DFT results

Calculations on Ca₄BiTe₂Br (I4/mmm, No. 139) with rev-vdW-DF2 (remark: doubtful) yield a CBM effective mass of 0.36 m₀. With PET-OMat-S (machine-learned potential), we obtain for a substitutional sulfur impurity at the arsenic site (site 2 of 2) in ordered InAs₀.₇₅Sb₀.₂₅ (P4̄m2, No. 115) (1/12 substitution) an energy of substitution of -0.46 eV. With r2SCAN, we obtain for a sheet of HfTaSe2Te2 (Cm) (2 layers) (remark: doubtful) a work function Φ of 4.51 eV. With r2SCAN+SOC, we obtain for a substitutional tungsten impurity at the molybdenum site (next to 2 Mo and 6 Ta) in Ta₅Mo₃ (Pmm2, No. 25) (1/12 substitution) a density of states within about 0.4 eV of the Fermi energy of 0.877 states/eV per atom. Calculations on the neutral tellurium self-interstitial in HfPtPd₂Te₈ (P3m1, No. 156) (36-atom cell, chemical potentials of the pure elements) with BLYP (remark: doubtful: it includes the strain energy of another functional's geometry) yield a formation enthalpy of 2.00 eV. Calculations on a neutral boron vacancy in SrIr₂B₂ (Fddd, No. 70) (30-atom cell, chemical potentials of the pure elements) with GAM (remark: doubtful: it includes the strain energy of another functional's geometry) yield a formation enthalpy of 1.77 eV. Calculations on Co₃Al₃Si (R3̄m, No. 166) with rMS-RPBEl yield a density of states within about 0.4 eV of the Fermi energy of 0.406 states/eV per atom, a degree of spin polarisation around EF of 18.88 % and a maximum spin magnetic moment on a single atom of 0.439 Bohr magnetons. Calculations on Ta₂NbMo₈ (100) (C2/m, No. 12) (d_slab = 7.8 Å) with HSE06 yield a density of states within about 0.2 eV of the Fermi energy of 0.850 states/eV per atom. Calculations on a neutral potassium vacancy (site 2 of 2) in K₂SnTeO₆ (R3, No. 146) (40-atom cell, chemical potentials of the pure elements) with rSCAN (remark: doubtful: it includes the strain energy of another functional's geometry) yield a formation enthalpy of 5.09 eV. With PBEsol, we obtain for CaY₂Pd (110) (P4/mmm, No. 123) (d_slab = 10.0 Å) a specific surface energy of 0.82 J/m^2. With HSE06, we obtain for Al₂BP₂As (100) (I4̄m2, No. 119) (d_slab = 3.6 Å) a theoretical lowest direct band-gap energy E_dir of 2.462 eV. Calculations on Al substituting for B in Ni2B (I4/mcm) (6.25% Al) with optB88-vdW yield a density of states within about 0.4 eV of the Fermi energy of 0.662 states/eV per atom. Calculations on rosiaite-type calcium metaantimonate with PBEsol yield an average volume per atom of 13.3 Å^3/atom. Experimentally, it has a volume of 13.27 Å³/atom (294 K, diffraction). Calculations on a substitutional rhenium impurity at the lutetium site in fergusonite lutetium tantalate (C2/c, No. 15) (1/4 substitution) with HSE06 yield an energy of substitution of 9.56 eV. With LDA, we obtain for Ti₄VN₄ (001) (I4/m, No. 87) (d_slab = 4.2 Å) (remark: doubtful: it includes the strain energy of another functional's geometry) a specific surface energy of 1.99 J/m^2. With r2SCAN+D3(BJ), we obtain for a 2D form of gallium monochloride (GaCl) (C2/m, No. 12) (2-layer) (remark: doubtful) a CBM effective mass of 0.52 m₀. Calculations on a neutral Cs vacancy (13-fold site) in Cs3Na3As2 (R-3m) (32-atom cell) with LDA (remark: doubtful: the moment doesn't fit the electron count, so bands are partly filled on this k-mesh) yield a theoretical maximum gap around the Fermi energy of 0.215 eV and a theoretical HOMO-LUMO gap of 0.000 eV. With r2SCAN, we obtain for Sr₂ZnAl₃ (010) (Cm, No. 8) (d_slab = 7.0 Å) a work function Φ of 3.08 eV. With SevenNet-0 (machine-learned potential), we obtain for a neutral tellurium vacancy (next to 1 Ag and 3 Ni) in AgNi₅Te₈ (I4̄m2, No. 119) (28-atom cell, chemical potentials of the pure elements) a formation enthalpy of 0.60 eV. Calculations on a substitutional lithium impurity at the gallium site in Ca₂Cu₃Ga₂ (C2/m, No. 12) (1/8 substitution) with r2SCAN+SOC (remark: doubtful: it includes the strain energy of another functional's geometry) yield an energy of substitution of 1.07 eV. With HSE06, we obtain for the (010) surface of ZrVS4 (Pc) (18.1 Å film) a conduction band minimum below the vacuum level of 5.22 eV. Calculations on a substitutional indium impurity at the niobium site in NbPd₂ (Immm, No. 71) (1/9 substitution) with r2SCAN+SOC (remark: doubtful: it includes the strain energy of another functional's geometry) yield an energy of substitution of 0.46 eV. Calculations on a neutral S vacancy (site 4 of 5) in Zn6S5Se (Pm) (24-atom cell, from the pure elements) with r2SCAN yield a formation enthalpy of 4.20 eV. Calculations on a substitutional antimony impurity at the sulfur site in KNa₂PO₃S (Cm, No. 8) (1/4 substitution) with WC (remark: doubtful: it includes the strain energy of another functional's geometry) yield an energy of substitution of 3.73 eV. Calculations on WRuNi₂ (I4̄m2, No. 119) with PBEsol yield an average volume per atom of 12.4 Å^3/atom. With HSE06, we obtain for Na substituting for Ta in rock-salt TaC (Fm-3m) (1 in 27) (remark: doubtful) an energy of substitution of 3.31 eV. Calculations on a substitutional yttrium impurity at the hafnium site in HfZrTiTe₆ (P3m1, No. 156) (1/4 substitution) with r2SCAN+D3(BJ) yield an energy of substitution of -0.81 eV. With LDA, we obtain for CrRh₂Te₄ (001) (C2/m, No. 12) (d_slab = 5.9 Å) a density of states within about 0.2 eV of the Fermi energy of 0.754 states/eV per atom, a degree of spin polarisation around EF of -8.44 % and a maximum spin magnetic moment on a single atom of 2.115 Bohr magnetons. With GAM, we obtain for Ba3NiN2O (P4/mmm) a maximum spin magnetic moment on a single atom of 0.927 Bohr magnetons. Calculations on a substitutional phosphorus impurity at the selenium site (site 1 of 3) in K₂GeSe₃ (P1̄, No. 2) (1/18 substitution) with r2SCAN+rVV10 yield a total magnetization of the cell of 1 Bohr magnetons and a maximum spin magnetic moment on a single atom of 0.418 Bohr magnetons. Calculations on LaCoSb₂ (P4/nmm, No. 129) with HSE03 yield a density of states within about 0.2 eV of the Fermi energy of 0.312 states/eV per atom, a degree of spin polarisation around EF of -4.79 % and a maximum spin magnetic moment on a single atom of 1.896 Bohr magnetons. Calculations on FeIr₂Pd (112̄0) (R3m, No. 160) (d_slab = 8.1 Å) with PBEsol yield a net spin moment of 0.65 μB/atom.